tantalum(IV) oxide (space group P21/c) was studied in r2SCAN, where its shear modulus equals 96 GPa and its Young's modulus equals 255 GPa.

Cu6 Nb1 Se8 Ta1 (space group F-43m) was studied in r2SCAN, where its formation energy equals -0.60 eV per atom.

Within r2SCAN, Cu7Ag2 (space group I4/mmm) is found to have a shear modulus of 27 GPa and a Young's modulus of 75 GPa.

Within r2SCAN, Mn1 Pr1 Si1 (space group P4/nmm) is found to have a shear modulus of 51 GPa and a Young's modulus of 124 GPa.

S1 Te2 Zn3 (space group Cc) was studied in HSE06, where its calculated band gap equals 2.35 eV.

the 2H-barium cobaltate (10-10) surface was studied in r2SCAN, where its work function equals 3.34 eV.

Within HSE06 with spin-orbit coupling where it matters, over all directions, Cd1 Mg2 O3 (space group P-3m1) is found to have a mean electron effective mass of 0.33 electron masses.

Within r2SCAN+rVV10, the (110) surface of Sc4ZrO (space group C2/c) is found to have a work function of 3.20 eV.

Sn2SbTe4 (space group C2/m) was studied in r2SCAN+rVV10, where its volume equals 33.3 Å³ per atom.

Experimentally, CaMoO4 (I41/a) has a band gap of 3.87 eV (powder, optical band gap), a band gap of 4.76 eV (single crystal, optical absorption edge) and a density of 4.34 g/cm³ (powellite). Within HSE06, scheelite-type calcium molybdenum oxide (space group I41/a) is found to have a calculated least direct gap of 5.07 eV, a calculated band gap with spin-orbit coupling of 5.06 eV, a density of 4.22 g/cm³ and an energy above competing phases of -148 meV/atom.

low-pressure magnesium boronitride was studied in a learned potential, on slabs that it relaxed and DFT didn't, where its mean surface energy of the equilibrium shape, from slabs that a learned potential relaxed and DFT didn't equals 1.41 J/m², its share of the equilibrium shape on its main form of face, from slabs that a learned potential relaxed and DFT didn't equals 53 %, its flatness of the equilibrium shape, from slabs that a learned potential relaxed and DFT didn't equals 1, its elongation of the equilibrium shape, from slabs that a learned potential relaxed and DFT didn't equals 1.884 and its sphericity of the equilibrium shape, from slabs that a learned potential relaxed and DFT didn't equals 0.90.

Within r2SCAN, Ta2MnB2 (space group P4/mbm) is found to have a shear modulus of 205 GPa and a Young's modulus of 485 GPa.

the Co1 Ir1 V6 (210) surface (space group Pm-3) was studied in r2SCAN, where its work function equals 4.39 eV.

Sb1 Sc1 Te3 (space group R3m) was studied in r2SCAN+rVV10, where its density equals 5.84 g/cm³, its energy above competing phases equals 13 meV/atom and its cohesive energy equals 3.65 eV/atom.

Within r2SCAN+rVV10, the ordered Cd0.5Zn0.5Se (112) surface (space group P-4m2) is found to have an ionization potential of 5.96 eV.

As1 Ba2 Mg1 P1 (space group C2/m) was studied in r2SCAN, where its density equals 4.32 g/cm³, its energy above competing phases equals 0 meV/atom and its cohesive energy equals 3.64 eV/atom.

Within r2SCAN, the half-Heusler ZrRhSb (110) surface is found to have an ionization potential of 4.09 eV.

Ta7 W8 Zn1 (space group P-43m) (NM calculation) was studied in r2SCAN, where its density equals 17.49 g/cm³, its cohesive energy equals 7.56 eV/atom and its states at Fermi level equals 0.544 per eV per atom.

Within r2SCAN+U ΔSCF, scaled to measurement, barium thiocyanate (space group C2/c) is found to have an estimated energy of Ce³⁺'s lowest 4f-5d absorption of 3.31 eV.

The (023) surface of Hf3FeN (space group Cmcm) was studied in r2SCAN, where its surface energy equals 2.18 J/m².

Cu4Rh4(TeO4)(SO4)7 (space group Cm) was studied in HSE06, where its calculated band gap with spin-orbit coupling equals 1.87 eV, its density equals 3.89 g/cm³ and its energy above competing phases equals 95 meV/atom.

Within r2SCAN, Ga4 Mg7 (space group P-6m2) is found to have a density of 3.39 g/cm³, an energy above competing phases of 12 meV/atom, a cohesive energy of 2.27 eV/atom and a states at Fermi level of 0.28 per eV per atom.

Pb4TiO6 (space group Cc) was studied in r2SCAN, where its energy of a vacancy of O in a face equals 3.29 eV.

the Bi2 Ca1 (021) surface (space group Cmcm) was studied in r2SCAN+rVV10, where its surface energy equals 0.59 J/m².